Simulation summary

RuIrCo4 [C2/m] was studied in GGA-PBEsol (remark: without LO-TO splitting), where its highest zone-center phonon frequency equals 428 cm-1.

Within GGA-PBEsol, orthorhombic Y₃AgPd₂Si₂Ge [Amm2] (+3% uniaxial strain along [100]) is found to have a volume of 18.9 Å³/atom.

orthorhombic cadmium aluminate [Imma] was studied in HSE03, where its bulk modulus equals 197 GPa.

Within HSE, orthorhombic CaPdAu [Imma] is found to have a calculated band gap of 0.00 eV.

tetragonal YbMn₂Ge₂ [I4/mmm] (-0.8% biaxial strain in the (001) plane) was studied in GGA-PBEsol (remark: not the ground state; doubtful: two programs disagree under PBEsol), where its density of states within about 0.2 eV of the Fermi level equals 0.626 states/eV per atom.

trigonal WMo₂S₅Te [P3m1] was studied in rev-vdW-DF2 (remark: doubtful: the gap is so narrow that the bands may be crossed or inverted), where its calculated smallest direct gap equals 0.822 eV.

rhombohedral LaCdPS [R3̄m] was studied in r²SCAN, where its lattice constant a equals 4.515 Å, its lattice constant c equals 34.03 Å, its density equals 5.213 g/cm³, its mean distance to the nearest neighbour equals 2.741 Å, its shortest distance from P to its first shell of neighbours equals 2.715 Å and its longest distance from P to its first shell of neighbours equals 2.745 Å.

Within GGA-PBEsol, orthorhombic Pt₂GeSn [Fdd2] is found to have a formation energy of -0.52 eV/atom.

tetragonal Y₃Si₂C₂ [I4/mmm] was studied in GGA-PBEsol, where its lowest optical phonon at the zone centre (negative if imaginary) equals 67.02 cm⁻¹.

monoclinic lead pyrotantalate [C2/m] was studied in r²SCAN, where its formation energy equals -2.42 eV/atom.

hexagonal Pt₅Cu [P6̄2m] (+5.4% shear strain between [0001] and [1-100]) was studied in GGA-PBEsol, where its calculated band gap equals 0.00 eV.

Mg4ScAg5 [P4/mmm] was studied in PET-OMat-S (machine-learned potential), where its formation energy equals -0.26 eV/atom.

trigonal Pb₃MnBi₂O₉ [P3̄m1] was studied in r²SCAN, where its density of states within about 0.4 eV of the Fermi level equals 0.085 states/eV per atom, its spin polarisation near the Fermi level equals 7.13 % and its largest spin moment on one atom equals 2.860 μB.

Within GGA-PBEsol, Mg2CuAu3Zn10 [Cm] is found to have a density of states within about 0.4 eV of the Fermi level of 0.267 states/eV per atom.

Within GGA-PBEsol, rhombohedral Sc₂C₃N₆ [R3̄c] (at 2.5 GPa) is found to have a mean electron effective mass of 1.57 m_e.

Within HSE, monoclinic K₃CeAs₂S₈ [P2₁/c] (on the lattice of K3CeP2S8) is found to have a largest spin moment on one atom of 0.970 μB.

PdSnS [Pca21] was studied in BEEF-vdW, where its formation energy equals -0.47 eV/atom.

Within PET-OMat-S (machine-learned potential), orthorhombic NbRuSi [Pnma] is found to have a volume of 15.0 Å³/atom.

Within LDA, monoclinic cobalt metaborate [C2/c] (spins up-down-up-down) is found to have a net magnetic moment of 0.00 μB/atom.

Within PET-OMat-S (machine-learned potential), rhombohedral Hf₃Zr₂O₁₀ [R3̄m] is found to have a bulk modulus of 239 GPa.

When CaGe2O5 (P-1) at ambient pressure is measured, the volume is 11.35 Å³/atom (diffraction). triclinic CaGe₂O₅ (at 12 GPa) was studied in r²SCAN, where its volume equals 10.6 Å³/atom.

YGaCl6 [Fm-3m] was studied in HSE, where its bulk modulus equals 44 GPa.

Within BEEF-vdW, MgLa2FeS6 [R-3] is found to have a net magnetic moment of 0.18 μB/atom.

Within r²SCAN, monoclinic TaW₆ [C2/m] is found to have a mean distance from the Ta site to its 8 nearest neighbours of 2.776 Å.

Within LDA, tetragonal Co₂CuAl₃ [P4/mmm] (-0.75% biaxial strain in the (100) plane) is found to have a density of states within about 0.2 eV of the Fermi level of 0.418 states/eV per atom, an energy relative to the unstrained cell of 1.180 meV/atom and a mean in-plane stress, positive in tension of -2.183 GPa.

Within PBE0-1/3, trigonal Zr₂TiS₆ [P3̄1c] (remark: doubtful: it includes the strain energy of another functional's geometry) is found to have an energy relative to the P-31m order with 67% unlike pairs of -0.246 meV/atom.

Within HSE, rhombohedral MgCdMn₂Te₄ [R3m] (remark: not the ground state) is found to have an elastic constant C44 of 11.77 GPa, a largest spin moment on one atom of 4.695 μB, a Poisson's ratio (Hill average) of 0.345, a longitudinal speed of sound in a polycrystal of 3.512 km/s, a transverse speed of sound in a polycrystal of 1.708 km/s and an elastic Debye temperature of 176.8 K.

triclinic InTeF [P1̄] was studied in HSE06+D3(BJ), where its calculated smallest direct gap equals 1.734 eV.

PdNiSn2 [P21/m] (at 6 GPa) was studied in optB88-vdW, where its volume equals 18.3 Å³/atom.

Within vdW-DF-cx, MnGeO3 [Cmcm] (remark: not the ground state; doubtful: it includes the strain energy of another functional's geometry) is found to have a formation energy of -1.62 eV/atom.

Within GGA-PBEsol, monoclinic Ba₂N₆BrF [Pm] (remark: doubtful) is found to have a hole mass (harmonic mean over directions) of 4.392 m_e.

Within r2SCAN+D3(BJ), monoclinic C₈H₇PO₂ [P2₁] is found to have a formation energy of -0.16 eV/atom.